{"compound": "CaCu₂In (0 0 1) surface", "space_group": "Pmma", "method": "r2SCAN", "remark": "on (001), C next to In, H to Ca and In", "r2SCAN energy of CH₄ fragments coadsorbed on neighboring sites [eV]": 0.47}
{"compound": "tetragonal BaO₃Ti", "space_group": "P4mm", "system": "substitutional Ga impurity at the Ti site (Ga_Ti)", "method": "the study of a defect (r2SCAN, against HSE06's band edges, with one trapped carrier's self-interaction removed)", "E_form (mid-gap Fermi level, growth conditions favoring the defect) [eV]": 0.12, "defect formation energy at mid-gap on the lowest-energy site under the most favorable growth conditions [eV]": 0.12}
{"compound": "BaO₆W₂", "space_group": "Cmcm", "method": "HSE06", "crystallographic density Dx [g cm⁻³]": 7.95, "energy relative to the most stable decomposition products [meV/atom]": 80}
{"compound": "Ga₄GeSb₂Se", "space_group": "I-42m", "system": "interstitial Cu (Cuᵢ)", "method": "the study of a defect (r2SCAN, against HSE06's band edges)", "E_form (mid-gap Fermi level, growth conditions favoring the defect) [eV]": 1.45, "energy to form the interstitial from its elemental reservoir at a mid-gap Fermi level [eV]": 1.20}
{"compound": "CuSb₃Sn₂", "space_group": "Cc", "method": "HSE06", "calculated Eg [eV]": 0.00}
{"compound": "C₃Hf₂Mo₂ (3 1 -1) surface", "space_group": "C2/m", "method": "r2SCAN", "E_ads of CO (r2SCAN) [eV]": -1.74}
{"compound": "AlCl₃", "space_group": "C2/m", "measured": "volume 22.09 Å³/atom (diffraction)", "method": "r2SCAN", "V/N [Å3/atom]": 23.4}
{"compound": "AgRhTe₄", "space_group": "P2/m", "method": "r2SCAN+rVV10", "rigidity modulus [GPa]": 27, "Young's modulus E [GPa]": 66}